Simulation summary

According to OFR2, YRuSi [P4/nmm] has an average volume per atom of 18.9 Å³/atom.
At the TM level, rutile SnO2 [P42/mnm] (-1% biaxial strain in the (100) plane) shows an average volume per atom of 12.2 Å³/atom. When unstrained SnO2 (P42/mnm) is measured, the volume is 11.92 Å³/atom (diffraction).
According to DFT-HSE06, BaCuZnGa2 [I-4m2] has an average volume per atom of 21.8 Å³/atom.
According to LDA+SOC, Al2AsSb [P3m1] (-1% biaxial strain in the (0001) plane) has an average volume per atom of 25.1 Å³/atom.
At the DFT-PBEsol level, SrMgAsH [P3m1] (remark: doubtful: it relaxed to a cell whose proportions differ from the given one's by over 8%) shows an average volume per atom of 19.0 Å³/atom.
According to DFT-PBEsol, Na3LiSe2 [P-4m2] has an average volume per atom of 24.0 Å³/atom.
According to DFT-HSE06, TaNbSi2C4 [P3m1] (-4.5% biaxial strain in the (10-10) plane) has an average volume per atom of 11.4 Å³/atom.
At the DFT-PBEsol level, Co2IrZn [P4/mmm] shows an average volume per atom of 12.1 Å³/atom.
According to DFT-PBEsol, Zr₅GeTa₂C₂ [I4/mmm] has an average volume per atom of 17.5 Å³/atom.
According to DFT-HSE06, Ra2CdSeO6 [Fm-3m] has an average volume per atom of 14.2 Å³/atom.
At the DFT (LDA) level, ordered In₀.₅Al₀.₅P [I4̄2d] (+1.5% (001) biaxial strain) shows an average volume per atom of 22.5 Å³/atom.
According to DFT-PBEsol, ordered Sc₀.₅In₀.₅N [P3m1] has an average volume per atom of 14.8 Å³/atom.